First-principles data

With HISS, we obtain for Cs2NiF5 (P4/mmm) a computed band-gap energy of 4.77 eV.

Calculations on Lu₂CN₂O₂ (P-3m1) with SCAN0 yield a computed band-gap energy of 6.01 eV.

With HISS, we obtain for Fe7Ni3 (C2/m) (+1% uniaxial strain along [001]) a computed band-gap energy of 0.00 eV.

With HSE03, we obtain for yttrium scandium sulfide (YScS) (P4/nmm) a computed band-gap energy of 0.00 eV.

With HSE06 hybrid DFT, we obtain for Cs₃Rb₂CuSbAs (R3m) a computed band-gap energy of 1.45 eV.

With GLLB-SC, we obtain for ordered Zr₀.₅Ti₀.₅S₂ (I-4) a computed band-gap energy of 2.84 eV.

Calculations on HfZrTi2As2 (I4mm) with v2-sregTM yield a computed band-gap energy of 0.00 eV.

Calculations on C11b niobium disilicide with r2SCAN+rVV10 yield a computed band-gap energy of 0.00 eV. As measured, NbSi2 (P6222) has a band gap of 0 eV (a metal, no gap).

Calculations on Ca₈Co intermetallic (Fm-3m) (+0.75% uniaxial strain along [110]) with HSE06 hybrid DFT yield a computed band-gap energy of 0.00 eV.

With r2SCAN meta-GGA, we obtain for molybdenum chromium boride (MoCr₃B₄) (Pm) a computed band-gap energy of 0.00 eV.

With HISS+SOC, we obtain for o-hafnia (Pca2₁) a computed band-gap energy of 6.93 eV. As measured, HfO2 (phase not stated) has a band gap of 5.8 eV (approximate value).

Calculations on LaYbH2O4 (Pm) with HSE06 hybrid DFT (remark: 4f levels left out) yield a computed band-gap energy of 5.41 eV.

Calculations on HfVAg (P4/nmm) with DFT-LDA yield a computed band-gap energy of 0.00 eV.

Calculations on vanadium molybdenum oxide (V₂MoO₈) (Cmm2) (+1.5% uniaxial strain along [100]) with r2SCAN meta-GGA (remark: doubtful) yield a computed band-gap energy of 1.05 eV.

Calculations on MnIr3 (I4/mmm) (spins 120° spiral) with DFT (PBEsol) yield a computed band-gap energy of 0.00 eV.

With AM05, we obtain for galena (lead(II) sulfide) (Fm-3m) (remark: doubtful: the result may owe much to the strain of another method's geometry) a computed band-gap energy of 0.41 eV. Experiment gives it a band gap of 0.41 eV (powder, diffuse reflectance).

With AK13, we obtain for CaTiN₂O₈ (P-3) a computed band-gap energy of 2.39 eV.

With HSE06 hybrid DFT, we obtain for tin titanium oxide (Sn₂TiO₄) (P4₂/mbc) (+4.5% biaxial strain in the (001) plane, other dimensions held) a computed band-gap energy of 2.24 eV. As measured, unstrained Sn2TiO4 (P42/mbc) has a band gap of 1.5 eV (powder, surface photovoltage spectroscopy).

With optB88-vdW, we obtain for Nb₅Mn intermetallic (P4/mmm) a computed band-gap energy of 0.00 eV.

With M08-SO, we obtain for Kr (Fm-3m) (at 4 GPa) a computed band-gap energy of 10.68 eV. When Kr (solid, Fm-3m) at ambient pressure is measured, the band gap is 11.7 eV (20 K, optical absorption).

Calculations on YAlGeO5 (Pbam) (+3% biaxial strain in the (010) plane) with vdW-DF2 yield a computed band-gap energy of 3.90 eV.

With HSE12s, we obtain for Ba₂SOCl₂ (C2) a computed band-gap energy of 3.64 eV.

With DFT (PBEsol), we obtain for Cs₂K₂Zn₄Sb₃P (Cm) (+0.8% uniaxial strain along [001]) (remark: doubtful: the gap is so narrow that the bands may be crossed or inverted) a computed band-gap energy of 0.04 eV.

Calculations on tungsten zinc silicide (WZnSi₂) (I-4m2) with DFT-LDA yield a computed band-gap energy of 0.00 eV.

Calculations on Ca₅BiPO₂ (Cm) with HSEsol yield a computed band-gap energy of 2.00 eV.

With rVV10, we obtain for C₄H₈N₂O₄ (C2/m) a computed band-gap energy of 2.69 eV.

With r2SCAN0, we obtain for ordered GeSe₀.₅Te₀.₅ (Cm) (+3% biaxial strain in the (001) plane) a computed band-gap energy of 1.32 eV.

With rev-vdW-DF2, we obtain for Sc₂GeCl₂ (R-3m) a computed band-gap energy of 0.00 eV.

Calculations on hafnium zirconium nickel silicide (HfZrNi₂Si₄) (P4mm) with HSE06 hybrid DFT yield a computed band-gap energy of 0.00 eV.

With PBEsol+SOC, we obtain for Mn₄FePtNi₄ intermetallic (P4mm) a computed band-gap energy of 0.00 eV.

Calculations on Y6RuO12 (R-3) with DFT-LDA yield a computed band-gap energy of 0.00 eV.

Calculations on Ag₅Al₇ intermetallic (Amm2) with HSE12 yield a computed band-gap energy of 0.00 eV.